Calculated properties

| crystal | symmetry | functional | remark | result | experiment |
|---|---|---|---|---|---|
| cubic lutetium dihydride | - | HSEsol | - | lattice parameter a 4.981 angstrom | a = 5.033 Å (cubic fluorite-type, powder) |
| monoclinic hafnium oxide | P21/c | MS2 | - | lattice parameter a 5.093 angstrom; lattice parameter b 5.179 angstrom; c 5.264 angstrom; β 99.61 degrees | a = 5.117, b = 5.175, c = 5.291 Å (on the paper's own axes) |
| MgTe2O5 | Pbcn | r²SCAN+rVV10 | - | lattice parameter a 7.247 angstrom; lattice parameter b 10.627 angstrom; c 5.955 angstrom | a = 7.239, b = 10.658, c = 5.988 Å (295 K, diffraction, on the paper's own axes) |
| LuMnO3 | P63cm | AM05 | - | lattice parameter a 5.972 angstrom; c 11.385 angstrom | a = 6.038 Å (single crystal, 295 K, single-crystal X-ray diffraction) |
| CdI2-type manganese(II) iodide | - | DFT (PBE) | - | lattice parameter a 4.152 angstrom; c 7.765 angstrom | a = 4.16, c = 6.82 Å (CdI2 type) |
| barium pentatitanate | P21/c | BLYP | - | lattice parameter a 7.709 angstrom; lattice parameter b 14.385 angstrom; c 10.154 angstrom; β 130.34 degrees | - |
| CsGeB3O7 | Pna21 | hybrid DFT (HSE06) | - | lattice parameter a 9.615 angstrom; lattice parameter b 10.103 angstrom; c 7.028 angstrom | a = 9.542, b = 9.823, c = 7.009 Å (293 K, diffraction, on the paper's own axes) |
| TiP-type molybdenum monocarbide | - | MS2 | - | lattice parameter a 2.992 angstrom; c 10.678 angstrom | a = 2.932, c = 10.97 Å (γ', TiP type, probably stabilised by oxygen or other impurities) |
| Fe2As | P4/nmm | MS2 | - | lattice parameter a 3.521 angstrom; c 6.117 angstrom | a = 3.63, c = 5.98 Å (C38) |
| dithallium tritelluride | Cc | BLYP | it relaxed far from the starting structure | lattice parameter a 13.080 angstrom; lattice parameter b 7.379 angstrom; c 11.264 angstrom; β 123.35 degrees | - |
| KInSe2 | C2/c | DFT (r2SCAN) | - | lattice parameter a 11.543 angstrom; lattice parameter b 11.546 angstrom; c 15.713 angstrom; β 100.56 degrees | - |
| TiAl3-type Pt3V | - | LAK | - | lattice parameter a 3.906 angstrom; c 8.042 angstrom | a = 3.861, c = 7.824 Å (diffraction) |
| orthorhombic osmium diboride | Pmmn | PBE+D3 | - | lattice parameter a 2.861 angstrom; lattice parameter b 4.662 angstrom; c 4.069 angstrom | a = 4.684, b = 2.871, c = 4.075 Å (on the paper's own axes) |
| chromium(III) oxychloride | Pmmn | r²SCAN+D3 | - | lattice parameter a 3.184 angstrom; lattice parameter b 3.852 angstrom; c 7.742 angstrom | a = 3.179 Å (on the paper's own axes) |
| dhcp lanthanum | P63/mmc | vdW-DF-cx | - | lattice parameter a 3.659 angstrom; c 11.696 angstrom | a = 3.762 Å (α, hexagonal, 293 K) |
| stannite copper cobalt tin sulfide | - | vdW-DF2 | - | lattice parameter a 5.586 angstrom; c 11.112 angstrom | a = 5.4, c = 10.796 Å (stannite, powder XRD) |
| cubic perovskite barium zirconate | - | DFT (PBEsol) | - | lattice parameter a 4.181 angstrom | a = 4.193 Å (cubic perovskite) |
| scheelite-type BaWO4 | I41/a | DFT-LDA | - | lattice parameter a 5.546 angstrom; c 12.278 angstrom | a = 5.629, c = 12.728 Å (polycrystal, 97% dense, X-ray diffraction at room temperature) |
| calcium zinc oxysulfide | P63mc | SCAN | - | lattice parameter a 3.741 angstrom; c 11.293 angstrom | a = 3.757 Å (hexagonal) |
| rubidium titanyl phosphate | Pna21 | rVV10 | - | lattice parameter a 13.082 angstrom; lattice parameter b 6.571 angstrom; c 10.630 angstrom | a = 12.963, b = 6.503, c = 10.562 Å (293 K, diffraction, on the paper's own axes) |
| hauerite (manganese disulfide) | Pa-3 | DFT (PBEsol) | - | lattice parameter a 5.436 angstrom | a = 6.107 Å (hauerite) |
| B11 AuTi | P4/nmm | PBE+D3 | - | lattice parameter a 3.302 angstrom; c 6.032 angstrom | a = 3.335, c = 6.028 Å |
| spinel Cr2ZnSe4 | - | LAK | - | lattice parameter a 10.699 angstrom | a = 10.443 Å (cubic) |
| aluminum oxyhydroxide | Pmn21 | DFT (r2SCAN) | - | lattice parameter a 2.830 angstrom; lattice parameter b 4.221 angstrom; c 4.710 angstrom | a = 2.83 Å (single crystal, 295 K, single-crystal X-ray diffraction, on the paper's own axes) |
| SrCu2O2 | I41/amd | SCAN | - | lattice parameter a 5.434 angstrom; c 9.787 angstrom | a = 5.48, c = 9.82 Å |
| chromite (FeCr2O4) | - | rev-vdW-DF2 | - | lattice parameter a 8.325 angstrom | a = 8.34 Å (chromite (spinel)) |
| RbScSe2O6 | P63mc | PBE0 | - | lattice parameter a 5.610 angstrom; c 12.668 angstrom | a = 5.593, c = 12.233 Å (298 K, diffraction) |
| molybdenum germanide Mo5Ge3 | P63/mcm | vdW-DF3-opt2 | - | lattice parameter a 7.414 angstrom; c 5.115 angstrom | - |
| 3R-silver indium oxide | - | AM05 | - | lattice parameter a 3.290 angstrom; c 18.818 angstrom | a = 3.276, c = 18.875 Å (3-layer polytype, powder X-ray diffraction) |
| GdNO5H2 | P21 | vdW-DF3-opt2 | - | lattice parameter a 6.292 angstrom; lattice parameter b 3.718 angstrom; c 7.695 angstrom; β 96.67 degrees | - |
| chromium(II) chloride | Pnnm | DFT (r2SCAN) | - | lattice parameter a 6.048 angstrom; lattice parameter b 6.706 angstrom; c 3.448 angstrom | a = 5.957, b = 6.621, c = 3.48 Å (diffraction, on the paper's own axes) |
| hexagonal magnesium diboride | - | PBE+D3 | - | lattice parameter a 3.047 angstrom; c 3.469 angstrom | a = 3.086, c = 3.521 Å (hexagonal) |